Simulation summary

TaSe2 (Fmm2) by r2SCAN+rVV10 => largest spin moment within a sphere 0.40 μB
Cr2GaC (R3m) by DFT (r2SCAN) => largest spin moment within a sphere 1.64 μB
TiPtGa (P63/mmc) by DFT (r2SCAN) => largest spin moment within a sphere 0.42 μB
Ba2UNpO6 (C2/m) by r2SCAN+U => largest spin moment within a sphere 2.61 μB
UIr (Cmcm) by DFT (r2SCAN) => largest spin moment within a sphere 1.85 μB, best other order less best altermagnet -35 meV per magnetic atom; vs measured: UIr (monoclinic, P21): ordered moment = 0.6 μB (for U)
Ta3Co (Pm-3n) by DFT (r2SCAN) => largest spin moment within a sphere 0.94 μB, best other order less best altermagnet -15 meV per magnetic atom
CrNiPdPt (I-4m2) by DFT (r2SCAN) => largest spin moment within a sphere 3.07 μB
BaFe2IrO6(O2) (C2/m) by r2SCAN+U => largest spin moment within a sphere 3.73 μB
Ag2MnF8 (C2/m) by r2SCAN+U => largest spin moment within a sphere 2.51 μB
V2Cl3F (C2/m) by r2SCAN+U+rVV10 => largest spin moment within a sphere 2.26 μB
V2MoCr8 (C2/m) by DFT (r2SCAN) => largest spin moment within a sphere 2.37 μB
ScCo2RhC (P4/mmm) by DFT (r2SCAN) => largest spin moment within a sphere 1.26 μB, mean spin splitting in the top 1 eV of filled states 0.261 eV, mean spin splitting in the bottom 1 eV of empty states 0.37 eV, largest spin polarisation of a current 32 %, best other order less best altermagnet 3.6 meV per magnetic atom
V2In (I4/mmm) by DFT (r2SCAN) => largest spin moment within a sphere 1.38 μB
Ba3SrOs2O9 (P-3m1) by DFT (r2SCAN) => largest spin moment within a sphere 1.15 μB
La3CoGa3 (C2/m) by DFT (r2SCAN) => largest spin moment within a sphere 1.54 μB
Rh2CrGe (I4/mmm) by DFT (r2SCAN) => largest spin moment within a sphere 2.85 μB